## ordered Cs0.5K0.5ClO4 in R-3m
HSE06 results
net spin moment: 0.00 μ_B/atom

## Na5AuBi2 in I4/mcm
r2SCAN+rVV10 results
net spin moment: 0.00 μ_B/atom

## RbB3O5 in Fdd2
PBE results
net spin moment: 0.00 μ_B/atom

## LuRhPdSn in F-43m
r²SCAN results
net spin moment: 0.00 μ_B/atom

## CsB2F7 in C2
HSE06 results
net spin moment: 0.00 μ_B/atom

## LaCrGe3 in P63/mmc
PBE results
net spin moment: 0.26 μ_B/atom
expt.: saturation moment per atom = 0.25 μB (hexagonal)

## Ac2HfSe4S in Pbam
r2SCAN+rVV10 results
net spin moment: 0.00 μ_B/atom

## MgZrF6 in Cmcm
r²SCAN results
net spin moment: 0.00 μ_B/atom

## BeH(BH4) in P21
PBE results
net spin moment: 0.00 μ_B/atom

## Na4SiSe4 in P-421c
r²SCAN results
net spin moment: 0.00 μ_B/atom

## YFe2H3 in R-3m
r²SCAN results
net spin moment: 0.84 μ_B/atom

## LiMn2Zn2P3 in P3m1
r2SCAN+rVV10 results
net spin moment: 0.00 μ_B/atom

## witherite (BaCO3) in Pnma
HSE06 results
net spin moment: 0.00 μ_B/atom

## LiTiAl2 in P4/mmm
r²SCAN results
net spin moment: 0.00 μ_B/atom

## Pd2Tl in P63/mmc
r²SCAN results
net spin moment: 0.00 μ_B/atom

## Ga2Cr3O8 in P1
r2SCAN+U results
net spin moment: 0.62 μ_B/atom